First-principles data

According to DFT (LDA), AlIn5N6 in P-4m2 (+2.25% biaxial strain in the (001) plane) has a mean atomic volume of 14.6 Å³ per atom.
At the PET-OMAD-S+D3(BJ) (machine-learned potential) level, MgO6Sn5 in P4mm (+0.75% biaxial strain in the (001) plane) shows a mean atomic volume of 16.0 Å³ per atom.
According to PET-OMat-S (machine-learned potential), BaSi in Cmcm has a mean atomic volume of 32.0 Å³ per atom. Experimentally, BaSi (Cmcm) has a volume of 30.97 Å³/atom (diffraction).
According to rigid-ion Morse (force field), O4SiSn in P2 (-1.5% uniaxial strain along [100]) has a mean atomic volume of 14.7 Å³ per atom.
At the MACE-MPA-0 (machine-learned potential) level, IrPtSi2 in P21/m (-1% biaxial strain in the (010) plane) shows a mean atomic volume of 14.7 Å³ per atom.
According to PBEsol+SOC, zinc-blende gallium bismuthide has a mean atomic volume of 32.2 Å³ per atom.
At the MACE-MPA-0 (machine-learned potential) level, LaMn2Li3 in P6/mmm (remark: not the ground state) shows a mean atomic volume of 18.9 Å³ per atom.
At the PET-OMAD-S (machine-learned potential) level, F7Rb3Ti in P4/mbm (-1.5% uniaxial strain along [100]) shows a mean atomic volume of 17.6 Å³ per atom. In experiments on unstrained F7Rb3Ti (P4/mbm), the volume is 18.28 Å³/atom (diffraction).
At the SevenNet-0 (machine-learned potential) level, GePd2 in P63/mmc (at 15 GPa) shows a mean atomic volume of 14.2 Å³ per atom.
At the DFT-r2SCAN level, GeSi2 in Imm2 (at 1 GPa) shows a mean atomic volume of 20.7 Å³ per atom.
At the DFT-PBE level, As4GaIn3 in P-43m (-0.8% uniaxial strain along [111]) shows a mean atomic volume of 28.0 Å³ per atom.
According to GFN1-xTB (tight binding), B2NP in Cm has a mean atomic volume of 9.8 Å³ per atom.